Task: estimate the PBEsol result for Pt₂HgSn₄ (space group R-3m).
Answer: ΔEf -0.40 eV per atom

Q: What does PBEsol give for ScSe (space group P63/mmc) (on the lattice of ScTe)?
A: The theoretical E_gap is 0.00 eV.

Task: estimate the PBEsol result for ScAuAl (space group P-62c) (+0.8% isotropic strain within the (10-10) plane).
Answer: V/N 18.3 Å³ per atom

Q: What does HSE06 give for rhombohedral Lu₆MoO₁₂ (-1% axial strain in the [0001] direction)?
A: The theoretical E_gap is 3.36 eV.

Q: What does HSE06 give for NiZnC₄N₄ (space group P4₂/mcm) (at p = 6 GPa)?
A: The theoretical Eg (direct) is 4.942 eV.

Task: estimate the r2SCAN result for Bi₈Te₃ (space group R-3m) (-1% isotropic strain within the (0001) plane).
Answer: ΔE vs. the undeformed cell 1.444 meV/atom and mean in-plane normal stress in the tension-positive convention -0.636 GPa

Q: What does GAM give for Sc₃IrRhGe (space group I4/mmm) (remark: doubtful: it relaxed to a cell whose proportions differ from the given one's by over 8%)?
A: The ΔEf is -0.72 eV per atom.

Q: What does r2SCAN+rVV10 give for Y₂O (space group P-3m1) (remark: doubtful: it includes the strain energy of another functional's geometry)?
A: The ΔEf is -2.06 eV per atom.

Q: What does r2SCAN give for Hf₂ZrW₃N₆ (space group P-62m)?
A: The V/N is 11.0 Å³ per atom.

Q: What does BEEF-vdW give for Pt₅Al₃ (space group Pbam)?
A: The ΔEf is -0.89 eV per atom.
In the lab, it shows a formation enthalpy of -704 kJ/mol (quoted from the de Boer and Pretorius compilations).

Task: estimate the r2SCAN result for Heusler TiRu2Al (space group Fm-3m).
Answer: theoretical E_gap 0.00 eV

Task: estimate the rev-vdW-DF2 result for fluorine (space group I4/m) (at p = 4 GPa).
Answer: directionally averaged hole effective mass (harmonic mean) 3.938 mₑ

Q: What does r2SCAN give for Zr₂AuGa₃ (space group R-3m)?
A: The DOS within ~0.2 eV of EF is 0.488 states/eV per atom.

Q: What does HSE06 give for SnPb₄S₂Te₃ (space group I4mm) (-0.8% isotropic strain within the (001) plane)?
A: The theoretical Eg (direct) is 0.271 eV, the ΔE vs. the undeformed cell is 0.836 meV/atom and the mean in-plane normal stress in the tension-positive convention is -1.036 GPa.

Q: What does PBEsol give for stannite-type copper cadmium tin selenide (-2% axial strain in the [100] direction)?
A: The V/N is 24.0 Å³ per atom.
Measurements on unstrained Cu2CdSnSe4 (I-42m) find a volume of 24.26 Å³/atom (diffraction).

Q: What does PBEsol give for Ca₂TlGaN₂ (space group P4mm)?
A: The theoretical E_gap is 0.00 eV.

Task: estimate the HSE06 result for Ru2VO6 (space group P42/mnm).
Answer: bulk modulus B0 296 GPa

Q: What does optPBE-vdW give for Ti₂FeCu₉ (space group P4/mmm) (remark: doubtful: it includes the strain energy of another functional's geometry)?
A: The ΔEf is 0.17 eV per atom.

Q: What does PBEsol give for a sheet of B2NSb (remark: without LO-TO splitting)?
A: The highest-frequency Γ mode without LO–TO splitting is 1127 cm-1.

Q: What does rev-vdW-DF2 give for Sc₃Mn₂Ag (space group P4/mmm) (remark: doubtful: it includes the strain energy of another functional's geometry)?
A: The ΔEf is -0.07 eV per atom.

Q: What does r2SCAN give for Sn₄HgSeTe₄ (space group I4mm)?
A: The crystal density is 6.854 g/cm3, the mean NN distance is 3.032 Å, the cell parameter a is 4.378 Å, the c-axis length is 31.98 Å and the ⟨dNN⟩ (Sn site, 6-fold coordination) is 3.123 Å.

Task: estimate the PBEsol result for LuNiIn2 (space group Cmcm).
Answer: crystal density 9.891 g/cm3, mean NN distance 2.682 Å, cell parameter a 4.203 Å, b 10.16 Å, c-axis length 7.289 Å and ⟨dNN⟩ (Lu site, 13-fold coordination) 3.182 Å

Task: estimate the AM05 result for La₂Pd₄GaAl₃ (space group P-4m2).
Answer: ΔEf -0.82 eV per atom

Task: estimate the HSE06 result for Pb₃ZnSe₄ (space group R-3m).
Answer: crystal density 7.858 g/cm3, mean NN distance 2.946 Å, cell parameter a 4.201 Å, c-axis length 41.60 Å and ⟨dNN⟩ (Zn site, 6-fold coordination) 2.781 Å

Q: What does PET-OMat-S+D3(BJ) (machine-learned potential) give for Ga₄C₂SSe (space group I-4) (constrained to the Al₄C₂SSe lattice)?
A: The Voigt–Reuss–Hill shear modulus is 66.43 GPa, the E_VRH is 168.8 GPa, the C11 is 186.0 GPa, the C12 is 85.21 GPa, the C13 is 96.16 GPa and the C33 is 176.0 GPa.

Q: What does MACE-MPA-0+D3(BJ) (machine-learned potential) give for InAlS₂Se (space group Cmc2₁) (+3% isotropic strain within the (010) plane)?
A: The V/N is 23.7 Å³ per atom.

Task: estimate the BLYP result for BaLaCuS₂Se (space group Cmcm) (+3% equibiaxial strain in (100), other strain components zero).
Answer: theoretical E_gap 1.28 eV

Q: What does HSE06 give for C14H24N2NiO15P4 (space group C2/c) (at 2 GPa)?
A: The theoretical E_gap is 3.95 eV.

Q: What does HSE06 give for BaAs₂O₆ (space group C2/c)?
A: The theoretical E_gap is 5.01 eV.

Q: What does r2SCAN give for BaSrCa₂P₂O (space group I4mm)?
A: The electron effective mass is 0.28 mₑ.

Q: What does HSE06 give for Nb₃W₃Mo₂ (space group Cmm2) (+2% axial strain in the [100] direction)?
A: The theoretical E_gap is 0.00 eV.

Task: estimate the PBEsol+SOC result for Na₄UO₅ (space group I4/m).
Answer: theoretical Eg (direct) 1.913 eV